Simulation summary

At the r2SCAN meta-GGA level, rock-salt tin selenide shows a bulk modulus of 54 GPa. In the lab, SnSe (Pnma) shows a bulk modulus of 31 GPa (isothermal).

At the SevenNet-l3i5 (machine-learned potential) level, bismuth antimonide (Bi3Sb5) (#8) (58% unlike-species pairs, Cm ordering) (remark: without LO-TO splitting) shows a top optical phonon of 142 cm⁻¹.

According to r²SCAN+rVV10, Ga2AlN3 (P3m1) (P3m1 order with 33% unlike pairs) (remark: doubtful: it includes the strain energy of another functional's geometry) has an energy of formation of -1.07 eV per atom.

At the HSE06@PBE level, a free-standing 2D crystal of stannous sulfate (biaxial strain ε_∥ = +0.5%) shows a calculated band gap of 5.52 eV.

According to AM05, D8m pentamolybdenum trisilicide has a density of states within about 0.4 eV of the Fermi level of 0.619 states/eV per atom.

At the SCAN level, c-sodium thioantimonate shows a calculated band gap of 2.18 eV.

At the DFT (PBEsol) level, ZrHfGe2O8 (#25) shows a mean electron mass of 0.44 electron masses.

According to optB86b-vdW, V2SSe3 (P3m1) has a density of states within about 0.2 eV of the Fermi level of 0.475 states/eV per atom, a spin polarisation near the Fermi level of -26.20 % and a largest spin moment on one atom of 0.807 μB.

At the DFT (PBE) level, hafnium zirconium selenide (Hf2Zr3Se10) (#12) (remark: doubtful) shows a density of states within about 0.4 eV of the Fermi level of 0.339 states/eV per atom.

At the WC level, Na3AlCSe (Ima2) shows a mean electron mass of 0.17 electron masses.

According to DFT (PBEsol), zinc vanadium nitride (Zn4VN4) (#215) has a lattice constant a of 4.695 Å, a density of 5.914 g/cm³, a mean distance to the nearest neighbour of 1.994 Å, a shortest distance from Zn to its first shell of neighbours of 2.075 Å and a longest distance from Zn to its first shell of neighbours of 2.347 Å.

At the EAM (force field) level, TaAl5 intermetallic (#167) (under uniaxial strain of +1.5% in the [0001] direction) (remark: doubtful: it relaxed to a cell whose proportions differ from the given one's by over 8%) shows an energy relative to the unstrained cell of 0.920 meV/atom and a uniaxial stress, positive in tension of 1.170 GPa.